## CoMn in R-3m, +2.4% shear strain between [11-20] and [0001]
LDA (VWN) results
calculated energy band gap: 0.00 eV

## TiNb3O8 in Immm, no. 71, at 16 GPa
SCAN results
calculated energy band gap: 0.00 eV

## LaYScAlO6 in R3
DFT (r2SCAN) results
remark: doubtful
average electron effective mass: 2.07 m_e

## ordered K0.5Li0.5BiO3 in R32, no. 155
SevenNet-0+D3(BJ) (machine-learned potential) results
ΔH_f: -1.20 eV atom⁻¹

## Se in P3121
PBE+D3(BJ) results
direction-averaged hole mass m_h (harmonic mean): 0.234 m_e
polycrystalline shear modulus in the Voigt-Reuss-Hill approximation: 18.96 GPa
E_Hill: 46.26 GPa
stiffness matrix element C11: 35.66 GPa
stiffness matrix element C12: 9.30 GPa
observed: hole mass 1.4 m_e (trigonal, density-of-states), shear modulus 6.46 GPa (gray), Young's modulus 23.4 GPa (hexagonal, isotropic average from single-crystal elastic constants, ultrasonics), C11 18.7 GPa (hexagonal, single crystal, 300 K), C12 7.1 GPa (hexagonal, single crystal, 300 K)

## Li6CoCl8 Suzuki phase
DFT (PBE) results
lattice constant a: 10.28 Å
ρ_calc: 2.347 g/cc
average nearest-neighbor distance: 2.512 Å
observed: a = 10.275 Å (powder, X-ray diffraction)

## RbO3I in R3m
HSE06@PBE results
calculated direct gap E_g,dir: 3.850 eV
observed: band gap 4.0 eV (powder)

## ZrTi2SnS8, sheet, +2% biaxial strain in its plane
PBEsol+SOC results
VBM depth below vacuum: 6.31 eV